Computed values

## LuNiC2 (space group Amm2)
BEEF-vdW results
energy of formation: -0.27 eV per atom

## Au2 Hf1 (space group I4/mmm)
vdW-DF-cx results
net moment: 0.00 μB per atom

## C15 NbCo2 (space group Fd-3m)
r2SCANh results
spin moment of Nb: 0.24 μB
spin moment of Co: 1.76 μB

## cubic perovskite strontium germanate
revPBE+D3 results
lattice constant a: 3.828 Å

## rock-salt ZrN (space group Fm-3m)
SCAN results
energy of formation: -1.96 eV per atom
measured: formation enthalpy -87 kcal/mol (298 K)

## scheelite-type hafnium germanate
PBEsol, at 300 K with vibrations, on the crystal relaxed again in that results
volume: 10.4 Å³ per atom
measured: volume 10.34 Å³/atom (diffraction)

## Ba1 La2 O5 Zn1 (space group I4/mcm)
r2SCAN+rVV10 results
energy of formation: -3.13 eV per atom

## delta-AuSn (space group P6_3/mmc)
DFT-PBEsol results
lattice constant a: 4.331 Å
lattice constant c: 5.557 Å
measured: a = 4.328 Å (NiAs type)